Calculated properties

| Compound | Symmetry | System | Functional | Remark | Result | observed |
|---|---|---|---|---|---|---|
| Li₂CdZnP₂ | No. 160 | ε_biax = +1% in the (0001) plane | DFT-PBEsol | - | lattice strain perpendicular to the (0001) planes -0.466 % | - |
| ordered Mg₀.₅Zn₀.₅F₂ | No. 65 | - | DFT (LDA) | doubtful | hole effective mass (harmonic mean over directions) 2.165 m0 | - |
| ordered SnSe₀.₅Te₀.₅ | No. 166 | - | PET-MAD-S 1.6 (machine-learned potential) | without LO-TO splitting | ω_max(Γ) 125 cm⁻¹ | - |
| WMoN | No. 160 | under an applied pressure of 3 GPa | DFT-r2SCAN | - | V/N 12.0 Å3/atom | - |
| TiInP₂ | No. 123 | - | DFT (LDA) | - | minimum optical phonon frequency ω_min at the Γ point (imaginary modes negative) -79.89 cm⁻¹ | - |
| Cu₂PbO₂ | No. 15 | applied [100]–[010] shear of +4.5% | PET-MAD-S 1.6 (machine-learned potential) | - | energy relative to the unstrained structure 1.688 meV per atom; shear stress 0.825 GPa | - |
| Ti₃VO₈ | No. 8 | - | DFT-PBE | - | cell length a 10.41 angstrom; b-axis lattice constant 3.818 angstrom; c-axis lattice parameter 7.520 angstrom; crystal density 3.853 g/cm³; average nearest-neighbor distance ⟨d_NN⟩ 1.889 angstrom; conventional unit cell angle β 111.6 deg | - |
| TiGeSi | No. 22 | ε_biax = +0.5% in the (001) plane | DFT-PBE | - | near-Fermi-level density of states (DOS, window half-width ≈ 0.2 eV) 0.363 states/eV per atom; energy relative to the unstrained structure 0.509 meV per atom; half-trace of the in-plane stress tensor (compression negative) 1.249 GPa | - |
| TiReS₃Te | No. 156 | - | SevenNet-0 (machine-learned potential) | doubtful: it includes the strain energy of another functional's geometry | formation enthalpy -0.60 eV atom⁻¹ | - |
| 3R-MoSe₂ | - | ε_biax = +0.75% in the (0001) plane | PBE+D3(BJ) | - | m_e* 0.59 m0 | MoSe2 (1H monolayer, P63/mmc): electron mass = 0.8 m_e (monolayer, temperature dependence of Shubnikov-de Haas oscillation amplitude) |
| B20 CoGe | P213 | - | DFT-PBE | - | cell length a 4.636 angstrom; crystal density 8.772 g/cm³; average nearest-neighbor distance ⟨d_NN⟩ 2.382 angstrom | a = 4.631 Å (cubic B20 (FeSi type), powder, earlier published value); CoGe (Ni3Sn4 type, C2/m): density = 8.24 g/cm³ (pycnometric) |
| Sr₂MoMnO₆ | No. 123 | - | PBEsol+U | - | net magnetic moment μ 0.47 μB/atom | - |
| ordered CdI₁.₅Cl₀.₅ | No. 166 | - | vdW-DF-cx | - | Hill shear modulus 9.48 GPa; VRH-averaged elastic modulus E 24.23 GPa; single-crystal elastic constant C11 45.52 GPa; single-crystal elastic constant C12 16.06 GPa; single-crystal elastic constant C13 8.51 GPa | - |
| HfZrCN | P3m1 | - | DFT-PBE | - | resistivity–mean free path product in the basal plane 21.60 10⁻¹⁶ Ω m²; ρ × λ parallel to the c axis 8.393 10⁻¹⁶ Ω m² | - |
| CdZrO₃ | No. 161 | uniaxial [11̄00] strain of -3% | HSE06@PBE | - | computed VBM–CBM gap 4.19 eV | - |
| W2Mo2Se7Te | Pm | +0.75% biaxial strain in the (100) plane | rev-vdW-DF2 | - | cell length a 6.862 angstrom; b-axis lattice constant 3.359 angstrom; c-axis lattice parameter 11.63 angstrom; crystal density 7.998 g/cm³; average nearest-neighbor distance ⟨d_NN⟩ 2.561 angstrom; smallest first-neighbour distance of tellurium 2.716 angstrom | - |